First-principles data

AsAu$_4$Ca$_4$P$_3$ in #44 by PET-OMat-S+D3(BJ) (machine-learned potential) → arithmetic mean of the Voigt and Reuss shear moduli 37.96 GPa, aggregate Young's modulus Y (VRH) 97.89 GPa, Γ-point frequency of the computational cell's topmost phonon branch 318.8 1/cm, energy relative to the composition-weighted average of CaAuAs and CaAuP in their P63mc forms 3.732 meV/atom, isotropic Poisson ratio (VRH) 0.289, polycrystalline longitudinal sound velocity 4.127 km/s
Ag3Tl2BiO6 in C2/m by LDA (VWN) → calculated electronic band gap 1.16 eV
Cu3Ti-type Cu$_3$Sn, +1.6% biaxial strain in the (001) plane by SevenNet-l3i5 (machine-learned potential) (remark: without LO-TO splitting) → highest phonon wavenumber at q = 0 (without LO–TO splitting) 202 1/cm
Mo2SSeTe2 in R3m, +2.4% biaxial strain in the (0001) plane, other dimensions held by rVV10 → minimum optical phonon frequency ω$_{min}$ at the Γ point (imaginary modes negative) 22.96 1/cm
AlCl2I in C2/m, No. 12, on the lattice of GaCl2I by HSE06+D3 → calculated smallest valence-to-conduction band gap at the same k-point 5.048 eV
delafossite AgAlO2 in R-3m by r2SCAN → arithmetic mean of the Voigt and Reuss shear moduli 64.42 GPa, aggregate Young's modulus Y (VRH) 172.2 GPa, second-order elastic constant C$_{11}$ 321.6 GPa, second-order elastic constant C$_{12}$ 90.67 GPa, second-order elastic constant C$_{13}$ 66.88 GPa, second-order elastic constant C$_{33}$ 510.2 GPa
SrAg2GaSn in I4mm by SevenNet-0 (machine-learned potential) (remark: without LO-TO splitting) → highest phonon wavenumber at q = 0 (without LO–TO splitting) 155 1/cm
PRu$_2$SiSr in #107 by PBEsol → room-temperature resistivity 19.6 μΩ·cm
F$_6$HgInMo in #149 by HSE06 → magnetization M 0.11 μ_B/atom
Sr2SnO3F2 in P4/nmm by PBEsol → average volume per atom 15.1 Å^3/atom
Bi$_2$SSe$_2$ in #166 by PET-OMAD-S+D3(BJ) (machine-learned potential) (remark: without LO-TO splitting) → highest phonon wavenumber at q = 0 (without LO–TO splitting) 219 1/cm
ScTi$_5$W$_2$Zn$_4$ in #139 by r²SCAN+D3(BJ)-ATM → average volume per atom 16.0 Å^3/atom
Cd$_3$S$_2$Se$_4$Zn$_3$ in #8 by SevenNet-l3i5 (machine-learned potential) → average volume per atom 25.5 Å^3/atom
CsLiSnBr4Cl2 in C2, -3% biaxial strain in the (001) plane by PET-MAD-S 1.6 (machine-learned potential) → average volume per atom 34.2 Å^3/atom
AuCNS in #58 by HISS → average volume per atom 20.9 Å^3/atom
Hf$_2$RuTi$_2$ in #166 by r²SCAN+rVV10 → heat of formation -0.40 eV/atom
MgZnCdBeSe4 in I-4 by HSE06 → calculated electronic band gap 2.84 eV
Cd$_4$HgSTe$_4$ in #160 by r²SCAN+D3(BJ) → average volume per atom 32.6 Å^3/atom
BiNbO$_6$Pb$_2$ in #12 by PBEsol → m$_h$* (harmonic average over directions) 0.486 m₀, arithmetic mean of the Voigt and Reuss shear moduli 34.09 GPa, aggregate Young's modulus Y (VRH) 93.55 GPa, isotropic Poisson ratio (VRH) 0.372, polycrystalline longitudinal sound velocity 4.292 km/s
AsCuO$_4$Pb in #2, +1.5% biaxial strain in the (001) plane by r2SCAN → static dielectric constant ε$_0$ 13.6
ordered Ba$_{0.5}$Ca$_{0.5}$ in #221 by r2SCAN → average volume per atom 54.6 Å^3/atom
NaAg3TiSe4 in P-43m by r2SCAN → effective mass of electrons 1.78 m₀
CaZn in #63 by r2SCAN → a-axis lattice constant 4.201 Å, lattice parameter b 11.19 Å, c lattice constant 4.448 Å, theoretical density 3.352 g/cm3, mean nearest-neighbour distance 2.853 Å [experimental value: a = 4.202, b = 11.61, c = 4.442 Å (quoted from ICSD entry 58944, on the paper's own axes), density 3.23 g/cm³ (CrB type, X-ray density, X-ray diffraction)]
ordered Mg$_{0.4}$Cd$_{0.6}$S in #44, +2% biaxial strain in the (100) plane, other dimensions held by HISS → calculated smallest valence-to-conduction band gap at the same k-point 3.051 eV
Pb$_5$Si$_3$ in #38 by HSE06 → average volume per atom 32.2 Å^3/atom
Hg3Te2I2 in I213 by HSE06 → calculated electronic band gap 2.47 eV [experimental value: Hg3Te2I2 (monoclinic, C2/c): band gap 2.1 eV]
PtRu$_2$W in #123 by HSE06 (remark: doubtful: it includes the strain energy of another functional's geometry) → heat of formation -0.24 eV/atom
Hf3Se3S2Te in P1 by PET-OMat-S+D3(BJ) (machine-learned potential) → arithmetic mean of the Voigt and Reuss shear moduli 25.74 GPa, aggregate Young's modulus Y (VRH) 61.38 GPa, Γ-point frequency of the computational cell's topmost phonon branch 302.2 1/cm, energy relative to the composition-weighted average of Hf$_3$Se$_5$Te and Hf$_3$S$_5$Te in their R3 forms 0.819 meV/atom, isotropic Poisson ratio (VRH) 0.192
R-niobium(V) oxide in #12, -2% uniaxial strain along [001] by r2SCAN → static dielectric constant ε$_0$ 34.6 [experimental value: unstrained Nb2O5 (amorphous): static permittivity 41.4 (ac value)]
AlOPSe$_2$Te in #1 by r²SCAN+D3(BJ)-ATM → heat of formation -0.84 eV/atom
CaHMgP in #129 by LDA+SOC → heat of formation -0.86 eV/atom
FO$_3$SeY in #11, -1.5% uniaxial strain along [100] by HSE06 → calculated electronic band gap 5.55 eV